Calculated properties

According to mBJ, Sr2ScNbO6 in P4/mmm has a calculated band gap of 1.56 eV.

At the GW (G0W0@PBE) level, TiO2 in P42/mnm (on the lattice of SnO2) shows a calculated band gap of 2.52 eV. Experiment gives unstrained TiO2 (rutile, P42/mnm) a band gap of 3.05 eV (approximate).

At the GW (G0W0@PBE) level, MgCl2 in Pnnm shows a calculated band gap of 7.43 eV. As measured, MgCl2 (R-3m) has a band gap of 9.2 eV.

According to PBEsol+D3(BJ), In4CdMgTe8 in F-43m has a calculated band gap of 0.00 eV.

At the DFT (r2SCAN) level, ZrAl4C4 in P-3m1 (+1% strain applied along the [1-100] axis) shows a calculated band gap of 0.00 eV.

At the hybrid DFT (HSE06) level, B2S2Te in I4_1md (-3.6% uniaxial deformation along [110], cell otherwise fixed) shows a calculated band gap of 2.52 eV.

According to hybrid DFT (HSE06), HfSSe in P2_1/m has a calculated band gap of 1.24 eV.

According to PBE0, AlScB2N4 in Pm (using the GaAlB2N4 cell parameters) has a calculated band gap of 4.65 eV.

At the DFT-PBEsol level, HfTiO4 in P-4m2 (at 5 GPa) shows a calculated band gap of 2.36 eV. As measured, HfTiO4 (orthorhombic, Pbcn) has an optical gap of 3.42 eV (nanostructure, nanocrystalline sputtered film, allowed indirect transition, optical transmission).

According to DFT-PBE, NbVNaKO6 in Pmmm (using the KNaTaNbO6 cell parameters) has a calculated band gap of 0.45 eV.

According to HSE06@PBE, AlInPAs in R3m has a calculated band gap of 1.54 eV.

At the HSE06@PBE level, AsSbSeTe2 in R3m (remark: doubtful: the step to a band edge, which was taken from another method's bands, may not hold here) shows a calculated band gap of 0.26 eV.

According to hybrid DFT (HSE06), La2AlTaO7 in Cmmm has a calculated band gap of 1.92 eV.

At the HSE06@PBE level, Al2PAs in R3m (+2.25% biaxial strain in the (11-20) plane) shows a calculated band gap of 1.88 eV.

According to GW (G0W0@PBE), ordered GeS0.25Se0.75 in Pm (+2% strain applied along the [100] axis) has a calculated band gap of 1.20 eV. In experiments on GeS0.25Se0.75 (alloy, Pnma), the band gap is 1.27 eV (nanostructure, diffuse reflectance).

According to HSE06@PBE, Zn3Cd2MgO6 in Cm ((100) plane strained biaxially by +1.2%) has a calculated band gap of 2.11 eV.